Simulation summary

crystal  space group  case  theory  volume [Å3/atom]  experiment
Cr₃GaB₄  Pmmm  -  DFT (LDA)  8.3  -
MoSO6  Pmn21  at 1 GPa  rev-vdW-DF2  13.1  MoSO6 (C2/c) at ambient pressure: volume 14.02 Å³/atom (diffraction)
ZrVW  Imma  (001)-plane biaxial strain: -1.5%  rev-vdW-DF2  17.1  -
ordered TiSi₀.₅Ge₀.₅  Pmmm  P = 5 GPa  PET-MAD-S 1.6 (machine-learned potential)  14.6  -
MnCoPd₂  Pmmm  +0.5% [001] uniaxial strain  MACE-MPA-0 (machine-learned potential)  14.3  -
In₃Te₄  Fd3̄m  -  DFT (LDA)  33.0  -
PdN₆H₁₂O₄  C2/m  (001)-plane biaxial strain: +1.2%  rev-vdW-DF2  8.9  -
ordered ZnGeAs₀.₅P₁.₅  C2  P = 4.5 GPa  DFT (r2SCAN)  19.5  -